Calculated properties

NbPtAg4 (F-43m) by HSE → formation energy 0.39 eV per atom
Cd5ZnTe2S2Se2 (Cm) by mBEEF (remark: doubtful: it includes the strain energy of another functional's geometry) → formation energy -0.63 eV per atom
Sc2In2BN5 (R3m) by r²SCAN → formation energy -0.43 eV per atom
orthorhombic ZrTaO4F (P222_1) by TM → electron effective mass 1.64 electron masses
HgBe3S3Se (R3m) by r2SCAN+D3(BJ) → volume 17.3 Å³ per atom
rhombohedral KNaPbHgCl6 (R3) by r²SCAN → volume 29.1 Å³ per atom
monoclinic Na2ThAu2Te4 (C2/m) by GGA-PBEsol → lowest optical phonon at the zone centre (negative if imaginary) 28.44 cm⁻¹
orthorhombic HfGeO4 (hafnium germanate) (Pmmm) by GGA-PBEsol → bulk modulus 219 GPa; vs measured: HfGeO4 (I41/a): bulk modulus 242 GPa (high-pressure angle-dispersive powder X-ray diffraction)